Calculations on NbCo3Al2 (P4/mmm) with TM yield a volume per atom of 12.1 A^3/atom.

Calculations on TiMnIrRu (P4_2/mmc) with r2SCAN yield a volume per atom of 14.1 A^3/atom.

With HSE06, we obtain for Cu5Ge (R32) (uniaxial strain ε = -0.75% along [11-20]) a volume per atom of 12.4 A^3/atom.

Calculations on W2Pd2AgAu (Imma) (at 8 GPa) with r2SCAN yield a volume per atom of 15.4 A^3/atom.

With HSE06, we obtain for YCdAsO (P4/nmm) a volume per atom of 19.0 A^3/atom.

With r2SCAN, we obtain for Lu2Si2S7 (C2/m) a volume per atom of 23.6 A^3/atom.

Calculations on ZrSnPtSe3Te3 (Cm) (+0.8% (100) biaxial strain) with rVV10 yield a volume per atom of 27.7 A^3/atom.

Calculations on C10H5ClO3 (P-1) (under an applied pressure of 6 GPa) with r²SCAN+D3(BJ)-ATM yield a volume per atom of 8.7 A^3/atom. In the lab, C10H5ClO3 (P-1) at ambient pressure shows a volume of 10.99 Å³/atom (100 K, diffraction).

With SevenNet-0 (machine-learned potential), we obtain for In4Al3P3As4 (R3m) (under an applied pressure of 4.5 GPa) a volume per atom of 23.9 A^3/atom.

With PBEsol, we obtain for Hg2Zn3Te5 (I-4m2) (+1.5% biaxial strain in the (001) plane) a volume per atom of 30.9 A^3/atom.

Calculations on TiNbZn4 (F-43m) (-4.5% (001) biaxial strain) with PBEsol yield a volume per atom of 13.6 A^3/atom.

With rVV10, we obtain for C2H6N10S2 (P-1) (under an applied pressure of 4.5 GPa) a volume per atom of 9.2 A^3/atom.

Calculations on PtMo2Si2 (C2/m) with PBEsol yield a volume per atom of 14.4 A^3/atom.

With HSE06, we obtain for Eu2H3I (P-3m1) a volume per atom of 19.1 A^3/atom.

With SG4, we obtain for MgTaBi (P4/nmm) a volume per atom of 22.0 A^3/atom.

With SevenNet-0 (machine-learned potential), we obtain for Sc2IrCoGa4 (Amm2) a volume per atom of 16.3 A^3/atom.